Computed values

PBEsol predicts that orthorhombic ZrMo2O8 (under uniaxial strain of -2% in the [001] direction) (remark: doubtful: the cell isn't fully relaxed; without LO-TO splitting) has a highest Γ-point phonon frequency of 1001 cm-1.
PBEsol predicts that NaGaSSe in No. 24 has a bulk elastic modulus of 32 GPa.
PET-MAD-S 1.6 (machine-learned potential) gives AgInSn in I4mm a ΔH_f of 0.07 eV per atom.
PBEsol predicts that BaIr2As2 in I4/mmm has a mean density of states in a window of roughly ±0.2 eV centred on E_F of 0.550 states/eV per atom, a G_Hill of 45.54 GPa, a Hill Young's modulus E_H of 118.0 GPa, an elastic constant C11 of 199.7 GPa, an elastic constant C12 of 86.92 GPa and an elastic constant C13 of 59.11 GPa.
HSE06 predicts that NiIn2 in No. 225 (remark: without LO-TO splitting) has a highest Γ-point phonon frequency of 178 cm-1.
r²SCAN predicts that Ba2CdH6 in No. 164 has a lowest ω_opt(Γ) (< 0 if imaginary) of 80.94 cm-1, an average high-frequency dielectric constant of 5.149 and a directionally averaged long-wavelength refractive index of 2.269.
r²SCAN gives Mg2Si2GeO8 in No. 5 a ΔH_f of -2.68 eV per atom.
As measured, CdIn2S4 (Fd-3m) has a static permittivity of 17. PBEsol gives CdIn2S4 in No. 121 (remark: doubtful) a static k value of 9.9.
MACE-MPA-0 (machine-learned potential) predicts that ordered In0.4Ga0.2Al0.4P in No. 119 ([110], [001] shear strain component = +2.25%) has an elastic strain energy of 1.824 meV/atom and a τ of 1.129 GPa.
PET-MAD-S 1.6 (machine-learned potential) gives ScTa5 in No. 189 a ΔH_f of 0.24 eV per atom.
evGW0@r2SCAN predicts that CdGa2Te2Se2 in No. 5 has a computed band gap E_g of 2.27 eV.
SevenNet-0 (machine-learned potential) predicts that BaZnGa2Mg in I-4m2 has a ΔH_f of -0.35 eV per atom.
Experimentally, In0.25Ga0.75As (alloy, F-43m) has a band gap of 1.18 eV (film, strained on GaAs, optical measurement). HSE06 gives ordered In0.25Ga0.75As in No. 25 (+1% (010) biaxial strain, out-of-plane dimension fixed) a computed band gap E_g of 0.75 eV.
G0W0+BSE predicts that GeH3Cl in No. 36 (at 1.5 GPa) has a lowest direct exciton binding energy of 1.012 eV, an E_X (lowest bright state) of 6.927 eV and an index of refraction at 589 nm (excitons included) of 1.778.
HSE06 gives Cs2Rb2Mg3CdP4 in Fmm2 (remark: doubtful: it includes the strain energy of another functional's geometry) an excess enthalpy over a mechanical mixture of P4mm CsRbMg2P2 and P4mm CsRbCd2P2 of -3.540 meV/atom.
LDA predicts that ordered AlAs0.8Sb0.2 in No. 160 has a mean atomic volume of 23.5 Å³/atom.
PBEsol+DMFT predicts that gamma-MoC in No. 187 ((0001) plane strained biaxially by -2%) has a largest long-lived d-shell local moment in the paramagnetic state of 0.000 Bohr magnetons, a largest instantaneous d-electron local moment of 1.700 Bohr magnetons and a quasiparticle mass renormalization of 1.056.
r²SCAN predicts that ordered Mg0.4Zn0.6S0.6Te0.4 in No. 160 (under uniaxial strain of -1% in the [1-100] direction) (remark: without LO-TO splitting) has a highest Γ-point phonon frequency of 368 cm-1.
PET-OMat-S (machine-learned potential) predicts that CsGaSbH in No. 156 has an elastic constant C44 of 12.61 GPa, a VRH Poisson's ratio of 0.277, a longitudinal wave velocity of the polycrystalline aggregate of 2.946 km s⁻¹, a shear sound speed (polycrystalline) of 1.636 km s⁻¹ and a θ_D^el of 175.1 K.
SevenNet-l3i5 (machine-learned potential) predicts that VRu2Ga in No. 225 (remark: without LO-TO splitting) has a highest Γ-point phonon frequency of 221 cm-1.
Measurements on TiCo3 (Pm-3m) find a = 3.614 Å (cubic). r²SCAN gives L12 TiCo3 in Pm-3m (remark: doubtful) an a of 3.586 angstrom, a ρ of 8.090 g/cm^3, a mean nearest-neighbour (NN) spacing of 2.536 angstrom, a shortest bond length from Ti to its first coordination sphere of 2.536 angstrom and a longest Ti–X distance (X = first-shell neighbor) of 2.536 angstrom.
HSE06 gives K2LiSb in No. 160 a computed minimum vertical band gap of 1.076 eV and a hole effective mass (harmonic mean over directions) of 0.414 m₀.
AM05 gives Fe3GaSi2 in No. 191 (+1.6% (0001) biaxial strain, out-of-plane dimension fixed) a net spin moment of 0.00 μB per atom.
Experiment gives KLiSe (P4/nmm) at ambient pressure a = 4.517, c = 7.241 Å (Guinier X-ray powder diffraction). PBEsol gives KLiSe in No. 129 (at 4.5 GPa) an a of 4.278 angstrom, a c lattice constant of 6.863 angstrom, a ρ of 3.305 g/cm^3, a mean nearest-neighbour (NN) spacing of 2.739 angstrom, a shortest bond length from Se to its first coordination sphere of 2.527 angstrom and a longest Se–X distance (X = first-shell neighbor) of 2.527 angstrom.
r2SCAN+rVV10 gives TaNb2S2Se4 in No. 156 (remark: without LO-TO splitting) a highest Γ-point phonon frequency of 376 cm-1.
HSE06 predicts that ordered Cd0.25Zn0.75WO4 in No. 3 ((100) plane strained biaxially by -1%) has a computed minimum vertical band gap of 4.459 eV.
r2SCAN+D3(BJ) gives Sr2NbO4 in No. 139 (at 10 GPa) a mean atomic volume of 13.6 Å³/atom.
HSEsol predicts that InZn in No. 141 has a mean density of states in a window of roughly ±0.2 eV centred on E_F of 0.324 states/eV per atom and an average band velocity magnitude at E_F of 16.25 10⁵ m/s.
r²SCAN gives ordered In0.5Al1.5NP in No. 156 a ΔH_f of -0.56 eV per atom.
r²SCAN predicts that Ca2IrRhN2 in No. 47 has a mean density of states in a window of roughly ±0.4 eV centred on E_F of 0.387 states/eV per atom.
r²SCAN gives ordered PbSnSeTe0.5S0.5 in No. 8 (under uniaxial strain of +1.6% in the [010] direction) a mean atomic volume of 29.5 Å³/atom.
PBEsol predicts that Rb2VCl3F in Immm (remark: not the ground state) has a mean atomic volume of 24.2 Å³/atom.